When In-site Sn (SnIn) in ordered LaPd₂In₀.₅Al₀.₅ (space group P3̄m1) (1-in-4 replacement) is calculated with GGA-PBEsol, the N(E) within ~0.4 eV of E_F is 0.554 states/eV per atom.
We ran GGA-PBEsol on a neutral Ta interstitial in Ta4V2C3 (space group P3m1) (36-atom cell, from the pure elements) and found that its formation enthalpy is 10.16 eV.
When Sn substituting for As (next to 2 Hf and 4 La) in La4HfAs5 (space group I4) (1 in 15) is calculated with PET-MAD-S 1.6 (machine-learned potential), the substitution energy is 2.48 eV.
When CsCaSbCl₆ (space group P312) is calculated with r2SCAN+SOC, the electron band mass is 1.74 m_0.
We ran PBEsol+D3(BJ) on a two-dimensional crystal of γ′-GaSe (3 ML) and found that its ionization potential is 5.19 eV. When GaSe (P-6m2) is measured, the ionisation energy is 5.4 eV (ultraviolet photoemission in ultrahigh vacuum).
When CrRh₂ intermetallic (space group I4/mmm) is calculated with GGA-PBEsol, the ΔE_f is -0.10 eV per atom.
We ran GGA-PBEsol on a neutral Mn vacancy (VMn) in Sr₂MnZnO₂S₂ (space group Cm) (periodic cell with 32 atoms) (remark: doubtful: the moment doesn't fit the electron count, so bands are partly filled on this k-mesh) and found that its net spin magnetisation per cell is 3.914 μB and its highest spin magnetic moment among all atomic sites is 3.023 μB.
We ran PET-MAD-S 1.6 (machine-learned potential) on the (112̄0) face of TaMo₅ intermetallic (space group P3̄m1) (film thickness 8.9 Å) and found that its E_surf is 2.96 J/m2.
We ran r²SCAN on the (100) face of ytterbium nickel germanide (YbNi₂Ge₂) (space group I4/mmm) (film thickness 4.0 Å) and found that its calculated energy band gap is 0.00 eV. Experimentally, bulk YbNi2Ge2 (I4/mmm) has a band gap of 0 eV (a metal, no gap).
When LaH2I (space group R-3m) is calculated with rVV10, the electron band mass is 2.07 m_0.
When ordered IrSbSe₀.₅S₀.₅ (space group P2₁) is calculated with PET-OMAD-S (machine-learned potential), the K_0 is 142 GPa.
We ran vdW-DF3-opt1 on Au-site Zn (ZnAu) in PdAuAg₆ intermetallic (space group P6̄m2) (1-in-6 replacement) and found that its N(E) within ~0.4 eV of E_F is 0.273 states/eV per atom.
When a neutral Sn vacancy (VSn) (next to 3 Au and 1 Cu) in Au₄CuInSn₆ intermetallic (space group P1) (periodic cell with 24 atoms) is calculated with HSE, the N(E) within ~0.4 eV of E_F is 0.357 states/eV per atom.
We ran HISS on the (100) face of Cd₅OS₄ (space group I4̄m2) (film thickness 6.1 Å) (remark: doubtful: the cells may differ in a second way, such as a distortion that only some of them made, so their differences needn't come from the stated change) and found that its ionization potential is 6.41 eV.
When NbRuRhAl (space group P4mm) is calculated with rVV10 (remark: doubtful: it includes the strain energy of another functional's geometry), the ΔE_f is -0.58 eV per atom.
When a neutral Mo-on-Rh antisite in Zr2MoRh (space group Fm-3m) (32-atom cell, from the pure elements) is calculated with MACE-MPA-0 (machine-learned potential), the formation enthalpy is 1.88 eV.
When In-site Hg (HgIn) (site 3 of 3) in Au₄In₅Sn₃ intermetallic (space group I4̄2m) (20% Hg doping) is calculated with LDA, the N(E) within ~0.4 eV of E_F is 0.333 states/eV per atom.
We ran GGA-PBEsol on chromium tin oxide (CrSnO₄) (space group I4̄m2) and found that its ΔE_f is -1.70 eV per atom.
When the (100) surface of Rb2CuAuCl2Br4 (space group I4/mmm) (14.8 Å film) is calculated with HISS, the calculated minimum direct band gap is 1.425 eV.
We ran HSE on the (101) surface of Cd2GeSe4 (space group I-42m) (21.0 Å film) and found that its calculated energy band gap is 2.30 eV.
We ran HSE on ordered Mo₀.₅W₂.₅FeS₄ (space group P1) and found that its net magnetic moment μ is 0.50 μB/atom.
When the (001) surface of NaFeGe2O6 (space group C2/c) (10.5 Å film) is calculated with r²SCAN (remark: not the ground state), the ionization potential is 6.62 eV.
When the (110) surface of Cs2TlMnCl6 (space group Fm-3m) (11.2 Å film) is calculated with GGA-PBEsol, the workfunction is 5.07 eV.
When the (100) surface of Ta4MoVC6 (space group C2/m) (9.3 Å film) is calculated with HSE (remark: doubtful: it includes the strain energy of another functional's geometry), the E_surf is 3.41 J/m2.
When a (10-10) film of MgY3N (about 8 Å thick ({211} on the underlying cubic axes), with Sc for the outermost Y) is calculated with HSE, the calculated energy band gap is 0.00 eV.
We ran GGA-PBEsol on the (010) face of ordered MoSi₁.₅Ge₀.₅ (space group Amm2) (film thickness 6.8 Å) and found that its N(E) within ~0.2 eV of E_F is 0.700 states/eV per atom.
When a neutral Ir vacancy (VIr) in IrCuIn₄ intermetallic (space group P4/mmm) (24-atom simulation cell, with respect to the elemental phases) is calculated with r2SCAN+rVV10, the formation enthalpy is 1.04 eV.
When Pt-site Ni (NiPt) (next to 6 Pt and 6 Rh) in Rh₂Pt₇ intermetallic (space group P3̄1m) (1-in-21 replacement) is calculated with AM05 (remark: doubtful: it includes the strain energy of another functional's geometry), the substitution energy is 0.17 eV.
When Mn substituting for V (site 2 of 3) in V5B6 (space group Cmmm) (1 in 20) is calculated with SevenNet-0 (machine-learned potential), the substitution energy is 0.75 eV.
We ran r2SCAN+D3(BJ) on AlPSiS (space group P3m1) and found that its electron band mass is 0.52 m_0.
We ran r²SCAN on the (110) face of ordered RuGe₀.₅Sn₀.₅ (space group P4/mmm) (film thickness 8.7 Å) and found that its calculated energy band gap is 0.00 eV.
When In-site Zn (ZnIn) (site 4 of 4) in In₄Au₃SnBi intermetallic (space group P3m1) (1-in-16 replacement) is calculated with r²SCAN, the N(E) within ~0.4 eV of E_F is 0.345 states/eV per atom.